Calculations on CoP3 in Im-3 with MS2 yield a unit-cell parameter a of 7.699 Å. Measurements on it find a = 7.707 Å (skutterudite, 298 K).
With r²SCANh, we obtain for orthorhombic ZnAs a unit-cell parameter a of 5.660 Å, a b-axis length of 7.246 Å and a cell length c of 7.560 Å. When it is measured, a = 5.677, b = 7.28, c = 7.559 Å (X-ray diffraction, on the paper's own axes).
With LDA, we obtain for orthorhombic Sn3HgCs2S8 in P2_12_12_1, No. 19 a unit-cell parameter a of 7.524 Å, a b-axis length of 11.701 Å and a cell length c of 17.654 Å. As measured, it has a = 7.667, b = 12.341, c = 17.901 Å (293 K, diffraction, on the paper's own axes).
With vdW-DF2, we obtain for geikielite (MgTiO3) in R-3 a unit-cell parameter a of 5.150 Å and a cell length c of 14.199 Å. As measured, MgTiO3 (R-3) has a = 5.054, c = 13.898 Å (ilmenite, ceramic, hexagonal setting, X-ray diffraction).
Calculations on Sc3CrO6 in R-3 with HSEsol yield a unit-cell parameter a of 8.690 Å and a cell length c of 10.131 Å. When it is measured, a = 8.82, c = 10.22 Å.
Calculations on δ-TaN with r²SCAN+D3 yield a unit-cell parameter a of 4.382 Å. When TaN (Fm-3m) is measured, a = 4.336 Å (δ, fcc).
With HSE06+D3, we obtain for monoclinic Al4W in Cm, No. 8 a unit-cell parameter a of 5.171 Å, a b-axis length of 17.471 Å, a cell length c of 5.131 Å and a unit-cell angle β of 99.68 degrees.
Calculations on hexagonal GaTi2 in P6_3/mmc, No. 194 with LDA yield a unit-cell parameter a of 4.430 Å and a cell length c of 5.308 Å. As measured, it has a = 4.51, c = 5.5 Å (diffraction).
Calculations on Pd3P2S8 in P-3m1 with vdW-DF2 yield a unit-cell parameter a of 7.246 Å and a cell length c of 7.527 Å. As measured, it has a = 6.836, c = 7.239 Å (diffraction).
With vdW-DF3-opt2, we obtain for monoclinic GaBa2Se4 in P2_1/c, No. 14 a unit-cell parameter a of 13.212 Å, a b-axis length of 6.429 Å, a cell length c of 20.523 Å and a unit-cell angle β of 104.50 degrees. Experiment gives it a = 13.239, b = 6.431, c = 20.643 Å (single crystal, single-crystal X-ray diffraction, on the paper's own axes).
Calculations on cubic W2ZrO8 in P2_13, No. 198 with B3LYP yield a unit-cell parameter a of 9.267 Å. In experiments on it, a = 9.149 Å (298 K, powder X-ray diffraction).
Calculations on CsCl-type CoTi with revPBE+D3 yield a unit-cell parameter a of 2.928 Å. Experiment gives it a = 2.994 Å (cubic).